Computed values

At the PBE level, TaIn3 (No. 123) shows a density of states within about 0.4 eV of the Fermi level of 0.499 states/eV per atom.
According to PBE+D3(BJ), a sheet of WMoS2Se2 (No. 6) (thickness 1 layer) has an electron affinity of 3.73 eV.
At the PBEsol level, MnFeNi (No. 156) (remark: without LO-TO splitting) shows a highest zone-center phonon of 344 cm-1.
According to LDA, InAl3N4 (No. 156) (remark: doubtful: it includes the strain energy of another functional's geometry) has a formation energy of -1.29 eV/atom.
According to MACE-MPA-0 (machine-learned potential), a neutral S-site vacancy (V_S) in defect chalcopyrite ZnGa2S4 (35 atoms per supercell, pure elements as reference) has a formation energy of 2.76 eV.
At the PBE level, CsRbHfF6 (P3m1) shows a mean electronic relative permittivity of 2.166, a long-wavelength refractive index (mean over directions) of 1.472 and a birefringence (extraordinary less ordinary index) of -0.018.
According to LDA, WMo3SeSTe6 (No. 6) (remark: doubtful: it includes the strain energy of another functional's geometry) has an energy of mixing from WMo3Se2Te6 and WMo3S2Te6 in the Pm structure of -0.500 meV/atom.
According to HSE06, SnO2 (No. 137) has a calculated band gap of 2.19 eV. In the lab, SnO2 (tetragonal) shows a band gap of 3.6 eV (bulk value).
At the LDA level, a sheet of WS2 (No. 194) (N = 3 layers) shows an ionization potential of 5.37 eV. In the lab, WS2 (R3m) shows an ionisation energy of 5.74 eV (film, 1 layer).
At the GLLB-SC level, a sheet of BiSb3Se2Te4 shows an electron effective mass of 0.12 m_e.
According to PBEsol, a Cu-on-Pd substitution (Cu_Pd) in LiPdGa2 (No. 225) (1-in-8 replacement) has a lattice constant a of 6.088 Å, a mean distance from the doped site to its 8 nearest neighbours of 2.613 Å and a change in volume per atom of -0.387 %.
According to PBEsol, a RuNi2Si6(001) slab (No. 71) (film thickness 17.4 Å) has a surface energy of 1.87 J/m2.
At the PBEsol level, an YMnSi(100) slab (No. 129) (film thickness 3.9 Å) shows a work function of 3.31 eV.
According to PBEsol, a P-on-S substitution (P_S) (next to 1 Ni) in Ni3Cd3S4 (No. 6) (x_P = 12.5%) has a lattice constant a of 6.965 Å, a lattice constant b of 3.931 Å, a lattice constant c of 7.427 Å, a mean distance from the doped site to its nearest neighbour of 2.103 Å and a change in volume per atom of 0.353 %.
At the r²SCAN level, an In-on-Si substitution (In_Si) in Li2Si (No. 166) (1-in-8 replacement) shows a lattice constant a of 4.381 Å, a lattice constant c of 18.76 Å, a mean distance from the doped site to its nearest neighbour of 2.500 Å and a change in volume per atom of 3.694 %.
According to MACE-MPA-0 (machine-learned potential), Ni2CuZn (No. 225) has a volume of 11.8 Å³/atom.